{"formula": "Cd5Se3Te2", "sg": "R3m, #160", "case": "+1.5% strain along [0001], no Poisson relaxation", "xc": "bond-order (force field)", "remark": "without LO-TO splitting", "highest phonon wavenumber at q = 0 (without LO–TO splitting) [cm⁻¹]": 213}
{"formula": "wurtzite aluminum phosphide", "sg": "P63mc, #186", "case": "at 2 GPa", "xc": "GFN1-xTB (tight binding)", "V/N [Å³ per atom]": 20.9}
{"formula": "ZrV3Ru4", "sg": "Im-3m, #229", "xc": "PBEsol+DMFT", "theoretical band-gap energy [eV]": 0.00}
{"formula": "Zn4La", "sg": "I4/mmm, #139", "expt.": "Zn4La (Cmcm): formation enthalpy = -162 kJ/mol (give or take 0.031, at 298 K, by solution calorimetry in tin)", "xc": "GGA-PBEsol", "ΔEf [eV/atom]": -0.26}
{"formula": "HgZn2Te3", "sg": "P3m1, #156", "case": "under +2.4% shear between [1-100] and [11-20]", "xc": "PET-OMAD-S (machine-learned potential)", "lowest Γ-point phonon frequency excluding acoustic modes (imaginary reported as negative) [cm⁻¹]": 22.54}
{"formula": "AuCdAlTe3", "sg": "Cm, #8", "xc": "SCAN", "remark": "doubtful: it includes the strain energy of another functional's geometry", "ΔEf [eV/atom]": -0.38}
{"formula": "ZnAlAsSe", "sg": "R3m, #160", "case": "ε_biax = -1.5% in the (0001) plane", "xc": "evGW0@PBEsol", "theoretical band-gap energy [eV]": 2.57}
{"formula": "CsInS2", "sg": "I4/mcm, #140", "xc": "GGA-PBEsol", "bulk modulus B0 [GPa]": 24}
{"formula": "AsTe2", "sg": "C2/m, #12", "xc": "PET-OMat-S (machine-learned potential)", "remark": "without LO-TO splitting", "highest phonon wavenumber at q = 0 (without LO–TO splitting) [cm⁻¹]": 207}
{"formula": "Lu6Al2O", "sg": "Fm-3m, #225", "xc": "HSE03", "remark": "without LO-TO splitting", "highest phonon wavenumber at q = 0 (without LO–TO splitting) [cm⁻¹]": 335}
{"formula": "MoSi2-type Au2Al", "sg": "I4/mmm, #139", "case": "ε_biax = +1% in the (001) plane", "xc": "SOGGA", "lowest Γ-point phonon frequency excluding acoustic modes (imaginary reported as negative) [cm⁻¹]": 98.37}
{"formula": "Zn2SSe", "sg": "P3m1, #156", "xc": "GGA-PBEsol", "lowest Γ-point phonon frequency excluding acoustic modes (imaginary reported as negative) [cm⁻¹]": 59.36, "directionally averaged lattice thermal conductivity κL at 300 K [W/m·K]": 18.29, "phonon thermal conductivity κph in the plane normal to c at 300 K [W/m·K]": 18.71, "lattice thermal conductivity κL along c at 300 K [W/m·K]": 17.44, "average lattice thermal conductivity of the isotopically pure crystal at 300 K [W/m·K]": 19.19}
{"formula": "Ag3Zn2", "sg": "C2/m, #12", "xc": "GGA-PBEsol", "V/N [Å³ per atom]": 15.5}
{"formula": "SrLaCu2P2", "sg": "P-3m1, #164", "xc": "DFT-LDA", "DOS near EF (about ±0.2 eV) [states/eV per atom]": 0.359}
{"formula": "Ti5Pd", "sg": "Cmmm, #65", "xc": "r2SCAN+rVV10", "ΔEf [eV/atom]": -0.18}
{"formula": "RbCdIrI3BrCl2", "sg": "P1", "xc": "GGA-PBEsol", "conduction-band effective mass [m_0]": 1.34}
{"formula": "LaCoP", "sg": "I41md, #109", "case": "ε_biax = +0.8% in the (001) plane", "xc": "r²SCAN", "lowest Γ-point phonon frequency excluding acoustic modes (imaginary reported as negative) [cm⁻¹]": 78.17}
{"formula": "CdSiPBi", "sg": "I212121", "case": "+1.2% uniaxial strain along [010]", "xc": "r²SCAN", "strain energy Es [meV atom⁻¹]": 0.632, "uniaxial stress (tension positive) [GPa]": 0.618}
{"formula": "InGaB2As3Sb", "sg": "Cm, #8", "xc": "HSE", "ΔEf [eV/atom]": 0.05}
{"formula": "CuSbS4", "sg": "C2/c, #15", "xc": "DFT-LDA", "remark": "doubtful: the gap is so narrow that the bands may be inverted", "direction-averaged hole mass mh (harmonic mean) [m_0]": 0.818}
{"formula": "Cs2GeF2Cl4", "sg": "I4/mmm, #139", "case": "at 4 GPa", "xc": "r2SCAN+D3(BJ)", "static k value": 4.9}
{"formula": "TiW2Sb", "sg": "P42/mmc, #131", "xc": "optB88-vdW", "DOS near EF (about ±0.2 eV) [states/eV per atom]": 0.531}
{"formula": "Y4AsS3", "sg": "I4/mmm, #139", "xc": "BEEF-vdW", "ΔEf [eV/atom]": -1.94}
{"formula": "HfTiVN3", "sg": "P3m1", "xc": "HISS", "remark": "without LO-TO splitting", "highest phonon wavenumber at q = 0 (without LO–TO splitting) [cm⁻¹]": 667}